{"formula": "Mn13ZnSi21P", "sg": "C2", "xc": "HSE", "theoretical minimum direct band gap [eV]": 0.83}
{"formula": "BaZnGaSn2", "sg": "I-4m2", "xc": "r²SCAN", "volumetric mass density [g/cm3]": 6.29, "crystal binding energy relative to isolated atoms [eV/atom]": 3.00, "density of states at the Fermi level [per eV per atom]": 0.179}
{"formula": "half-Heusler ScPtSb", "xc": "DD-r2SCANH with spin-orbit coupling", "E_g^dir − E_g (DD-r2SCANH) [eV]": 0.75}
{"formula": "LiCd2BrCl4", "sg": "R3m", "xc": "HSE06+D3", "average volume per atom [Å3/atom]": 24.0}
{"formula": "Sr2Sb", "sg": "I4/mmm", "xc": "rev-vdW-DF2", "ΔH_f [eV/atom]": -0.92}
{"formula": "PdPt2CdIn2", "sg": "Cmmm", "xc": "r2SCAN+rVV10", "ħω_p (largest principal component) [eV]": 8.29, "plasma frequency anisotropy (ω_p,max − ω_p,min) [eV]": 4.45}
{"formula": "RbClO3", "sg": "R3m", "xc": "HSE", "net spin moment [Bohr magnetons per atom]": 0.00}
{"formula": "ThSnCl8", "sg": "C2", "xc": "r2SCAN+rVV10", "volumetric mass density [g/cm3]": 4.01, "crystal binding energy relative to isolated atoms [eV/atom]": 3.85}
{"formula": "LiLuF4", "sg": "I4/mcm", "xc": "r²SCAN", "ΔH_f [eV/atom]": -3.97}
{"formula": "CuInSi2SbAs3", "sg": "P1", "xc": "r²SCAN", "average volume per atom [Å3/atom]": 23.7}
{"formula": "Ge2SiH", "sg": "P-3", "xc": "r2SCAN+rVV10", "ΔH_f [eV/atom]": 0.03}
{"formula": "CsAgTe", "sg": "Pnma", "xc": "HSE06+D3", "ΔH_f [eV/atom]": -0.72}
{"formula": "KW2O6", "sg": "Fm-3m", "xc": "GGA-PBEsol", "net spin moment [Bohr magnetons per atom]": 0.00}
{"formula": "Ti2BC", "sg": "C2/m", "xc": "r²SCAN", "volumetric mass density [g/cm3]": 4.59, "crystal binding energy relative to isolated atoms [eV/atom]": 6.73, "density of states at the Fermi level [per eV per atom]": 0.313}
{"formula": "Cs2ScBrF4", "sg": "P4/mmm", "xc": "r2SCAN+rVV10", "average volume per atom [Å3/atom]": 22.6}
{"formula": "Y2Mg2Ru", "sg": "I4/mmm", "case": "wavelength: 633, thickness: 10", "xc": "r2SCAN, from the optical spectrum", "intraband plasma frequency [eV]": 4.50}
{"formula": "K2Na2ZnP2", "sg": "R-3m", "xc": "r2SCAN+rVV10", "net spin moment [Bohr magnetons per atom]": 0.00}
{"formula": "YPd2Si2", "sg": "I4/mmm", "xc": "r2SCAN, from the Fermi surface", "mean plasma frequency [eV]": 5.59}
{"formula": "YPdSi3", "sg": "I4mm", "xc": "GGA-PBEsol", "ω_ln [meV]": 15.4, "intrinsic London penetration depth [nm]": 50, "ξ_0 (clean limit) [nm]": 138, "Fermi-surface variation of the superconducting energy gap Δ [%]": 54, "product λ⟨ω²⟩ of EPC constant and mean square phonon frequency [meV²]": 338}
{"formula": "CaMn5As4", "sg": "C2/m", "xc": "r²SCAN", "highest magnetic moment on any atom [μB]": 4.43, "magnetic polarization J [T]": 0.00, "E(lowest non-FM order) − E(FM) [meV per magnetic atom]": -332}
{"formula": "KBe2(BO3)F2", "sg": "R32", "xc": "DD-r2SCANH", "E_g^dir − E_g (DD-r2SCANH) [eV]": 0.00}
{"formula": "SrIrB", "sg": "P-6m2", "xc": "r²SCAN", "volumetric mass density [g/cm3]": 8.77, "decomposition energy ΔE_d (compound minus competing phases) [meV/atom]": 135, "crystal binding energy relative to isolated atoms [eV/atom]": 5.51, "density of states at the Fermi level [per eV per atom]": 0.23}
{"formula": "MgSeS", "sg": "P213", "xc": "r2SCAN+rVV10", "m_p* (large electron polaron) [m0]": 0.882, "Fröhlich polaron coupling constant α_e of conduction-band electrons": 1.03, "binding energy of the large electron polaron [meV]": 41.9, "hole Fröhlich coupling constant α": 1.28, "large-polaron binding energy E_p (holes) [meV]": 52.7, "mode-averaged longitudinal polar-optical phonon energy [meV]": 40}
{"formula": "Li3YBi2Se2S4", "sg": "C2/m", "xc": "r2SCAN+D4", "volumetric mass density [g/cm3]": 5.15, "decomposition energy ΔE_d (compound minus competing phases) [meV/atom]": 13}
{"formula": "ThRhPd2", "sg": "P4/mmm", "xc": "r²SCAN", "electrical resistivity of a square nanowire 8 nm wide at room temperature (r2SCAN) [micro-ohm cm]": 17.3}
{"formula": "Be2ThTe4", "sg": "Cccm", "case": "temperature: 300, grain: 50", "xc": "Boltzmann equation in PET-MAD, on a structure that the potential relaxed and DFT didn't", "MLIP-BTE ⟨κ_lat⟩ at room temperature [W m-1 K-1]": 3.73, "lattice contribution to the thermal conductivity at room temperature, maximum over all directions (Boltzmann transport, machine-learnt potential) [W m-1 K-1]": 3.89, "lowest directional lattice thermal conductivity at room temperature from the Boltzmann transport equation with a machine-learning interatomic potential [W m-1 K-1]": 3.62, "κ_L,max/κ_L,min at room temperature (MLIP, BTE)": 1.07, "orientation-averaged phonon thermal conductivity at room temperature excluding phonon-isotope scattering (BTE with MLIP force constants) [W m-1 K-1]": 3.80, "average fractional linewidth Γ/ω at room temperature from the phonon BTE with an ML potential [%]": 0.9}
{"formula": "Ca2TiGeO6", "sg": "P21/c", "xc": "DD-r2SCANH with spin-orbit coupling", "theoretical bandgap [eV]": 4.66}
{"formula": "InSeCl", "sg": "Pmmn", "xc": "r2SCAN+rVV10", "ΔH_f [eV/atom]": -0.99}
{"formula": "K2O2", "sg": "Immm", "xc": "a learned potential, harmonic, on a structure that the potential relaxed and DFT didn't", "frequency of the softest zone-centre optic mode with a machine-learning interatomic potential (negative when imaginary) [1/cm]": 145, "maximum phonon frequency at Γ from a machine-learned interatomic potential (no NAC) [1/cm]": 790, "phonon ω_min over cell-doubling q (ML potential, < 0 if imaginary) [1/cm]": 58, "imaginary soft-mode frequency from an ML potential (most negative value, 0 if none) [1/cm]": 0, "highest phonon wavenumber calculated with a machine-learning force field [1/cm]": 796, "average vibrational frequency calculated with a machine-learned force field [1/cm]": 236, "measured": "K2O2 (Cmce): highest zone-centre phonon 762 cm⁻¹ (powder, Raman)"}
{"formula": "K2NiF6", "sg": "Fm-3m", "xc": "r²SCAN", "maximum phonon frequency ω_max at the Gamma point (no NAC) [1/cm]": 655, "frequency of the most intense IR-active mode [1/cm]": 655, "IR intensity ratio I_max/ΣI [%]": 70, "maximum IR mode intensity [km/mol per formula unit]": 729, "volume-normalised total infrared band strength [km/mol per Å³]": 8.07, "measured": "highest zone-centre phonon 658 cm⁻¹ (nu3 Ni-F stretch)"}
{"formula": "SrZrSe2", "sg": "P4/mmm", "xc": "GGA-PBEsol", "average volume per atom [Å3/atom]": 23.6}
{"formula": "AuGa2", "sg": "Fm-3m", "xc": "r²SCAN", "ΔH_f [eV/atom]": -0.23}